Simulation summary

[PBEsol] indium monoxide (InO) [I4/mmm]: enthalpy of formation = -1.36 eV atom⁻¹
[r2SCAN] TiNb2 [Cmcm]: V/N = 17.7 Å^3/atom
[r2SCAN] kesterite Cu2CdGeS4 [I-4]: net magnetization = 0.00 μB per atom
[r²SCAN+rVV10] Ba2(NO3)(OH)3 [P-62m]: enthalpy of formation = -1.72 eV atom⁻¹
[r²SCAN+rVV10] KBr2Cl [P2/m]: lowest zone-centre optical mode frequency = 46 cm⁻¹, highest phonon frequency at Γ with the non-analytical term correction = 250 cm⁻¹
[r²SCAN+D4] ZnBiAsBr2 [Pm] (remark: or more): largest principal effective mass of holes = 50 mₑ
[r2SCAN] calcium ruthenium germanide CaRu2Ge2 [I4/mmm]: net magnetization = 0.00 μB per atom
[HSE06] ZnCN2 [I-42d]: net magnetization = 0.00 μB per atom
[HSE06] monoclinic BiLaOS2: calculated E_gap = 1.24 eV; vs observed: BiLaOS2 (tetragonal layered, CeOBiS2 type, P4/nmm): band gap = 1.0 eV (powder, diffuse reflectance)
[Slack's formula on r²SCAN+rVV10's elastic constants] GaGeTe [R-3m]: lattice thermal conductivity estimated with the Slack equation at 300 K = 3.7 W m-1 K-1
[r²SCAN+rVV10] intermetallic BaHg2 [Imma]: solar absorption efficiency of a flat surface = 39 %, −ε1/ε2 at 633 nm = 0.43, reflectivity R(λ = 633 nm) = 58 %, visible light transmittance of a film 10 nm thick = 34 %, polarised reflectance contrast ΔR at 633 nm = 14 points
[optB86b-vdW] bismuth cadmium telluride Bi2CdTe4 [R-3m]: enthalpy of formation = -0.25 eV atom⁻¹
[r²SCAN+rVV10] TaOIBr [C2/m]: calculated E_gap = 1.18 eV
[HSE06] rubidium dibromoiodide (RbIBr2) [Pnma]: calculated min. direct gap = 3.05 eV
[r2SCAN] BiNaPo2 [R-3m]: calculated E_gap = 0.66 eV
[r2SCAN] intermetallic Li2LaPd2 [I4/mmm]: enthalpy of formation = -0.55 eV atom⁻¹
[r2SCAN] lithium scandium silicide LiScSi [P-62m]: ħω_p (minimum over directions) = 1.35 eV, largest principal plasma frequency = 2.12 eV, √⟨v_F²⟩ = 4.34 10⁵ m/s, ρλ figure of merit = 80.7 10⁻¹⁶ Ω m², resistivity times electron mean free path along the axis where the product is smallest = 52.2 10⁻¹⁶ Ω m², highest ρλ among the transport axes = 110.9 10⁻¹⁶ Ω m²
[r²SCAN+rVV10] ZrHfBr4Cl2 [C2/m], wavelength: 633, thickness: 10: reflectivity R(λ = 633 nm) = 36 %, −ε1/ε2 at 633 nm = 0.00, color coordinate L* = 54, redness (a*) = 20, b* value = 28, chroma √(a*² + b*²) = 35
[r2SCAN] Ta3O6N [Cc]: static k value = 53.6
[an optimally tuned hybrid (PBE-based)] K3Ta3V2O14 [P31m]: tuned short-range exact-exchange mixing parameter = 24.7 %, Wannier function spread (tuning orbital) = 1.13 Å²
[r2SCAN] protactinium platinum silicide PaPt5Si [P4/mmm]: Allen-Dynes logarithmic average frequency ωln calculated with the r2SCAN functional = 9.0 meV, intrinsic London penetration depth calculated with r²SCAN = 82 nm, ξ_clean (r²SCAN) = 548 nm, electron–phonon coupling constant times mean square phonon energy in r2SCAN = 107 meV²
[rev-vdW-DF2] GaYCCl2 [R3m]: V/N = 19.7 Å^3/atom
[r2SCAN] LaPt2B2C [I4/mmm]: enthalpy of formation = -0.72 eV atom⁻¹
[r2SCAN] platinum diboride (PtB2) [R-3m]: calculated E_gap = 0.00 eV
[r2SCAN] mercury molybdenum oxide Hg2Mo2O7 [P-1]: V/N = 16.4 Å^3/atom
[r²SCAN+rVV10] intermetallic Sr2Pt [R-3m]: theoretical density = 5.42 g cm⁻³, energy relative to competing phases = 57 meV atom⁻¹, atomisation energy per atom = 3.95 eV atom⁻¹, DOS at EF = 0.32 per eV per atom
[r²SCAN+rVV10] cesium tin bromide CsSn2Br5 [Ima2]: theoretical density = 4.71 g cm⁻³, atomisation energy per atom = 3.07 eV atom⁻¹
[r2SCAN] K2Lu3Zn6Ge4 [P3m1]: theoretical density = 6.40 g cm⁻³, energy relative to competing phases = 61 meV atom⁻¹, atomisation energy per atom = 3.01 eV atom⁻¹, DOS at EF = 0.24 per eV per atom
[r²SCAN+rVV10] HfKSeS [P21/m]: V/N = 23.1 Å^3/atom
[HSE06] RbZnSO4Cl [P21/c]: calculated E_gap = 6.56 eV
[r2SCAN] NaHCl2 [Pnnm]: net magnetization = 0.00 μB per atom
[r²SCAN+rVV10 with independent particles and HSE06's gap, where absorption reaches 1 per μm] K3BAs2 [C2/c] (remark: by direct transitions alone, 0.52 eV above the indirect gap): E(α = 1 μm⁻¹) = 2.63 eV